DFT results

When Zn$_5$MgSe$_2$Te$_4$ [P3m1] is calculated with PET-MAD-S 1.6 (machine-learned potential), the V/N is 27.3 Å³ per atom. When ordered Ge$_{0.5}$Sn$_{0.5}$Pb$_3$C$_3$ [R3m] is calculated with r2SCAN meta-GGA, the V/N is 20.2 Å³ per atom. We ran DFT (PBEsol) on AlInO$_3$ [R3c] (-1% biaxial strain in the (10-10) plane) and found that its V/N is 10.1 Å³ per atom. When chalcopyrite CuInS2 [I-42d] is calculated with DFT-LDA, the V/N is 20.2 Å³ per atom. Experimentally, it has a volume of 21.20 Å³/atom (diffraction). We ran r2SCAN+D3(BJ) on AsSe$_2$ [C2/m] (at 4 GPa) and found that its V/N is 22.6 Å³ per atom. When SnGe$_2$SeTe$_2$ [Cm] (+1.5% uniaxial strain along [010]) is calculated with r2SCAN meta-GGA, the V/N is 28.5 Å³ per atom. We ran HSE06 hybrid DFT on HgKCl$_3$ [Pm$\bar{3}$m] and found that its V/N is 29.5 Å³ per atom. We ran PET-OMat-S (machine-learned potential) on plutonium diselenide [P4/nmm] and found that its V/N is 23.1 Å³ per atom. When CBr$_2$Se$_4$ [Pna2$_1$] is calculated with HSE06+D3, the V/N is 28.8 Å³ per atom. When it is measured, the volume is 26.82 Å³/atom (diffraction). When FeLa$_2$LiO$_6$ [R$\bar{3}$] (-3% biaxial strain in the (11-20) plane) is calculated with MACE-MPA-0 (machine-learned potential) (remark: not the ground state), the V/N is 11.4 Å³ per atom. We ran r2SCAN+SOC on Al$_4$Au$_3$La$_2$Ge [P$\bar{4}$m2] (-2% uniaxial strain along [100]) and found that its V/N is 20.4 Å³ per atom. We ran PET-MAD-S 1.6 (machine-learned potential) on Fr2AgCl6 [Fm-3m] (at 1.5 GPa) and found that its V/N is 28.7 Å³ per atom. When MnCo3Al2 [P-3m1] (+3% uniaxial strain along [0001]) is calculated with PET-OMat-S (machine-learned potential), the V/N is 11.8 Å³ per atom. When ScZrNO2 [I212121] (at 8 GPa) is calculated with HSE06 hybrid DFT, the V/N is 12.0 Å³ per atom. When RhFe$_4$Cr [F$\bar{4}$3m] (+0.75% biaxial strain in the (001) plane) is calculated with DFT (PBEsol) (remark: doubtful), the V/N is 11.6 Å³ per atom. We ran MACE-MPA-0 (machine-learned potential) on ordered Zr$_{0.75}$Ti$_{0.25}$CoGe [Pm] and found that its V/N is 15.3 Å³ per atom. We ran HSE06 hybrid DFT on ordered IrRh$_2$Al$_{1.5}$Ga$_{1.5}$ [Pmmm] (+1.6% uniaxial strain along [100]) and found that its V/N is 13.4 Å³ per atom. When As2Se3 [P-3m1] is calculated with PBEsol+D3(BJ), the V/N is 22.0 Å³ per atom. When As2Se3 (P21/c) is measured, the volume is 25.62 Å³/atom (diffraction). When GaNi$_4$Zr$_2$Sb [P$\bar{3}$m1] (+2% uniaxial strain along [1-100]) is calculated with r2SCAN meta-GGA, the V/N is 15.2 Å³ per atom. We ran PET-MAD-S 1.6 (machine-learned potential) on Pb3Si3N8 [P-6] (+0.8% biaxial strain in the (0001) plane) and found that its V/N is 14.1 Å³ per atom. When chalcopyrite-type CuPN$_2$ (-2.4% uniaxial strain along [001]) is calculated with r2SCAN meta-GGA, the V/N is 9.5 Å³ per atom. We ran DFT (PBEsol) on Al3N2As [Cmc21] and found that its V/N is 13.4 Å³ per atom. When AlCu$_5$Ni$_6$ [Immm] (-1% uniaxial strain along [010]) is calculated with r2SCAN meta-GGA, the V/N is 11.0 Å³ per atom. When Mo$_3$W$_4$ [R$\bar{3}$m] (-2.4% biaxial strain in the (0001) plane) is calculated with HSE06 hybrid DFT, the V/N is 15.3 Å³ per atom. We ran MACE-MPA-0 (machine-learned potential) on Pt$_6$Ta$_7$ [R$\bar{3}$m] and found that its V/N is 16.8 Å³ per atom. When TaRuPb$_2$O$_6$ [P4/mmm] (+1% biaxial strain in the (110) plane) is calculated with DFT (PBEsol), the V/N is 12.9 Å³ per atom. When manganese mononitride [I4/mmm] (-1% biaxial strain in the (001) plane) is calculated with r2SCAN meta-GGA, the V/N is 9.0 Å³ per atom. When Ni$_5$Fe$_3$ [P4/mmm] is calculated with PET-OMat-S (machine-learned potential), the V/N is 11.1 Å³ per atom. We ran DFT (PBEsol) on ordered Ta$_{1.5}$Nb$_{0.5}$WAg [Pmm2] and found that its V/N is 17.0 Å³ per atom. When Ba2TlPCl2 [P-6m2] (-1.5% uniaxial strain along [1-100]) is calculated with DFT (PBEsol), the V/N is 33.3 Å³ per atom. When B1 zinc oxide is calculated with HSE06 hybrid DFT, the V/N is 9.8 Å³ per atom. In the lab, ZnO (P63mc) shows a volume of 11.90 Å³/atom (298 K, diffraction). We ran DFT (PBEsol) on TiCoScSi$_2$ [C2/m] (+2% biaxial strain in the (100) plane) and found that its V/N is 14.9 Å³ per atom.